Calculated properties

compound, space group, theory, remark, net magnetic moment [μB per atom], experiment
Ag3Pd2Mg4Gd, "I4/m, tetragonal", r²SCAN, -, 0.74, -
Ca2GdAs2, R-3m, r²SCAN, -, 0.00, -
ZrInTe2, "R-3m, rhombohedral", r²SCAN+rVV10, -, 0.00, -
CuSeS, "P2_13, cubic", vdW-DF3-opt2, -, 0.00, -
Li5NBr2, "P4/mmm, tetragonal", GGA-PBE, -, 0.00, -
P4O4S6, "P-42_1c, tetragonal", r²SCAN+D4, -, 0.00, -
Au2P5, "C2/m, monoclinic", r²SCAN, -, 0.00, -
Ir9La3Ge4Si2, "P-62m, hexagonal", r²SCAN, -, 0.00, -
ScMnN2, "I4_1/amd, tetragonal", r²SCAN, -, 0.00, -
MnO3 (manganese(VI) oxide), "P4/mmm, tetragonal", r²SCAN+U, -, 0.00, -
MnMg7, "Im-3m, cubic", r²SCAN, -, 0.48, -
FeSbAs, "Pmn2_1, orthorhombic", r²SCAN, -, 0.15, -
Mg6TmLi2, "P-31m, trigonal", r²SCAN, 4f moments left out; the magnetic order is undecided, 0.02, -
LiTmO2 (lithium thulium oxide), "I4_1/amd, tetragonal", r²SCAN, 4f moments left out, 0.00, -
Ta2LaK2O7, "I4/mmm, tetragonal", r²SCAN, -, 0.00, -
NiSi (nickel monosilicide), "Pmmn, orthorhombic", r²SCAN, -, 0.00, -
Co4BaO8, "C2/m, monoclinic", r²SCAN, -, 0.00, -
Al4Rb5F17, "P4/mmm, tetragonal", r²SCAN, -, 0.00, -
CeHf2O6, I4/mmm, r²SCAN+U, -, 0.00, -
LaCrGe3, P63/mmc, GGA-PBE, -, 0.25, saturation moment per atom = 0.25 μB (hexagonal)
PbThO2(TeO3), Cm, r²SCANh, -, 0.00, -
MgCuSn, Pnma, r²SCAN, -, 0.00, -
Al2CdLi2Te5, "P1, triclinic", HSEsol, -, 0.00, -
Cr3O5, "C2/m, monoclinic", r²SCAN+U, -, 0.00, -
BiNaRb2Cl6, "Fm-3m, cubic", r²SCAN+rVV10, -, 0.00, -
Bi3GdCa3, "P2_13, cubic", r²SCAN, -, 0.00, -
PdZnRb2F6, "Fm-3m, cubic", r²SCAN, -, 0.00, -
CoLaNS, "P6_3mc, hexagonal", r²SCAN+rVV10, -, 0.00, -
InNaSe2, "I-42d, tetragonal", r²SCANh, -, 0.00, -
CuIr2Os7, "P-6m2, hexagonal", GGA-PBE, -, 0.00, -
Mg3Y2N4, "P3m1, trigonal", r²SCAN, -, 0.00, -
ordered Cs0.25K0.75F, "I4_132, cubic", HSE, -, 0.00, -